Calculated properties

HSE gives GaHg2CuSe4 (I-4) a theoretical E_gap of 0.44 eV.

r²SCAN+rVV10 gives Pd2Se3 (Pmmn) a theoretical E_gap of 0.14 eV.

r²SCANh gives Pb16Ti15RuO48 (I4/mmm) a V/N of 12.1 Å³/atom.

band alignment (HSE06, as a correction to r²SCAN+rVV10) predicts that the (0 1 0) face of In2Li2SiS6 (Cc) has a band-edge margin for hydrogen production at pH 7 with the HSE06 hybrid functional of -0.09 eV, a VBM offset below the O₂/H₂O redox level at pH 7 (HSE06) of 2.10 eV and a minimum HSE06 band-edge margin of the lowest-energy surface for straddling the water redox potentials at neutral pH of -0.09 eV.

r²SCAN gives the (1 1 1) face of Ga2Ba3N4 (Pnna) a surface energy γ of 0.67 J m-2.

HSE predicts that ordered Mg0.25Zn0.75O (Cm) has a theoretical E_gap of 3.06 eV. As measured, Mg0.25Zn0.75O (alloy, P63mc) has a band gap of 3.83 eV (film, optical absorption).

r²SCAN gives Al2Rh5As (Pbam) a total magnetic moment per atom of 0.00 μB/atom.

r²SCAN predicts that Al7Cu5Y (Imm2) has an elastic shear modulus of 83 GPa and a modulus of elasticity in tension of 202 GPa.

r²SCAN0 gives anhydrite (calcium sulphate) (Cmcm) a theoretical direct gap Eg^dir of 9.91 eV, a volumetric mass density of 3.00 g/cm3 and an energy above the convex hull of competing phases of -272 meV per atom. In the lab, it shows a density of 2.95 g/cm³ (anhydrite, given as specific gravity).

HSEsol predicts that Ga8InBe15Cu8Te32 (P-4) has a volumetric mass density of 5.66 g/cm3 and an energy above the convex hull of competing phases of 40 meV per atom.

r²SCAN+rVV10 predicts that Li2In2SiSe6 (Cc) has a V/N of 25.2 Å³/atom. In the lab, it shows a volume of 25.07 Å³/atom (296 K, diffraction).

r²SCAN predicts that ScGdS3 (Pnma) has a volumetric mass density of 4.60 g/cm3, an energy above the convex hull of competing phases of -3 meV per atom and an E_coh of 5.67 eV atom⁻¹.

r²SCAN gives SnGa2MgAs4 (I-4) a volumetric mass density of 4.82 g/cm3, an energy above the convex hull of competing phases of 20 meV per atom and an E_coh of 3.18 eV atom⁻¹.

r²SCAN+rVV10 gives the (1 1 0) face of ordered In0.5Al0.5Se (I4/mcm) a surface energy γ of 0.24 J m-2.

r²SCAN gives the (02-21) face of MoTi15S32 (R-3m) a surface energy γ of 0.64 J m-2.

r²SCAN predicts that the (001) surface of KAu4Sn2 (I-4c2) has an electron work function of 2.87 eV.

r²SCAN gives the (3 0 -1) face of Hf6InN3 (P2_1/m) an electron work function of 4.00 eV.

HSE predicts that Mg2Na3SbS6 (C2/m) has a theoretical E_gap of 2.01 eV.

r²SCAN predicts that a neutral O vacancy in HgTeO3 (P-1) has a change in net spin moment caused by a single vacancy of 0.00 Bohr magnetons.

r²SCAN predicts that the (101) surface of BaLaCuS3 (Pnma) has an E_vac − E_VBM of 4.28 eV.

HSE predicts that Pd3TlO4 (Fm-3m) has a theoretical direct gap Eg^dir of 2.73 eV and a theoretical band gap with SOC of 1.97 eV.

r²SCAN+rVV10 gives Sn4Ti6Zr (R-3m) a V/N of 19.3 Å³/atom.

HSE predicts that CsAsTeO6 (Imma) has a heat of formation of -1.22 eV atom⁻¹.

r²SCAN gives ZnNi4Ce (P-6m2) (remark: the magnetic order is undecided) a highest magnetic moment on any atom of 0.43 Bohr magnetons, a saturation magnetization of 0.02 T, a spin polarization ratio at the Fermi energy (absolute value) of 30 % and an energy by which FM order is favored over the best competing order of 4 meV per magnetic atom.